Simulation summary

At the PBEsol level, K2TeO4 (space group I4/mmm) shows an electron effective mass of 0.64 m_e. At the HSE06 level, NbW2Se4Te2 (space group P3m1) shows a theoretical band gap of 0.00 eV. At the WC level, As4GaIn5P2 (space group P4mm, #99) shows a theoretical band gap of 0.00 eV. According to r²SCAN+D3(BJ), C7H9N (space group C2/c) (at 6 GPa) (remark: doubtful: the cell isn't fully relaxed) has a lowest optical phonon at the zone centre (negative if imaginary) of 35.48 cm⁻¹. According to SevenNet-0 (machine-learned potential), ScMnIr4 (space group F-43m) (remark: not the ground state; without LO-TO splitting) has a highest zone-center phonon of 277 cm-1. At the HSE06 level, zinc selenide (ZnSe) (space group P42/mnm, #136) shows a lattice constant a of 6.940 Å, a lattice constant c of 4.049 Å, a density of 4.917 g/cm³, a mean distance to the nearest neighbour of 2.445 Å, a shortest distance from Zn to its first shell of neighbours of 2.445 Å and a longest distance from Zn to its first shell of neighbours of 2.502 Å. Experiment gives ZnSe (F-43m) a density of 5.26 g/cm³ (300 K). According to PBEsol, CrTa8 (space group I4/mmm, #139) (remark: without LO-TO splitting) has a highest zone-center phonon of 196 cm-1. According to bond-order (force field), wurtzite zinc telluride (space group P63mc, #186) ((10-10)-plane biaxial strain: -1.6%) has a volume of 27.0 Å³/atom. In the lab, unstrained ZnTe (P63mc) shows a volume of 27.59 Å³/atom (diffraction). At the PBEsol level, Ga4AlP3As2 (space group Imm2) shows a hole mass (harmonic mean over directions) of 0.298 m_e, a shear modulus (Hill average) of 47.59 GPa, a Young's modulus (Hill average) of 118.8 GPa, a Poisson's ratio (Hill average) of 0.249 and a Vickers hardness (empirical estimate) of 7.186 GPa. According to r²SCAN, FMoTe2 (space group R-3m, #166) (remark: doubtful: a missing or small moment may come from starting with too little spin, or none) has a volume of 23.2 Å³/atom. At the rVV10 level, C7H5As (space group Pc, #7) (remark: without LO-TO splitting) shows a highest zone-center phonon of 3329 cm-1. At the PBEsol level, CdF6K2Zn (space group Fm-3m, #225) shows a density of 4.114 g/cm³, a mean distance to the nearest neighbour of 2.227 Å, a lattice constant a of 8.422 Å and a mean distance from the K site to its 12 nearest neighbours of 2.979 Å. According to PET-OMAD-S (machine-learned potential), Cu4SnSr (space group F-43m, #216) has a shear modulus (Hill average) of 38.68 GPa, a Young's modulus (Hill average) of 101.0 GPa, an elastic constant C11 of 126.3 GPa, an elastic constant C12 of 66.91 GPa, an elastic constant C44 of 46.15 GPa and a Poisson's ratio (Hill average) of 0.306. At the r²SCAN+rVV10 level, C6Ge2Si5Sn3 (space group P3m1, #156) ((0001)-plane biaxial strain: +1.6%) shows a volume of 15.3 Å³/atom. At the PBEsol level, Al2GaN6Sc3 (space group Cm, #8) (under uniaxial strain of +1.6% in the [001] direction, other dimensions fixed) shows a hole mass (harmonic mean over directions) of 0.571 m_e, an energy relative to the unstrained cell of 2.803 meV/atom and a uniaxial stress, positive in tension of 4.868 GPa. At the optB88-vdW level, AsCaNSr (space group Cmcm, #63) shows a density of states within about 0.2 eV of the Fermi level of 0.350 states/eV per atom.